How well do first-principles methods describe beta-GeBr4?

Volume. Experiment gives 34.68 Å³/atom (93 K, diffraction). Calculations give 34.85 Å³/atom with r2SCAN+D4, 34.22 Å³/atom with r2SCAN+D3(BJ), 33.41 Å³/atom with r2SCAN+rVV10, 34.28 Å³/atom with rev-vdW-DF2, 33.28 Å³/atom with CHGNet 0.3.0+D3(BJ) (machine-learned potential), 35.59 Å³/atom with MACE-MPA-0+D3(BJ) (machine-learned potential) and 30.61 Å³/atom with LDA.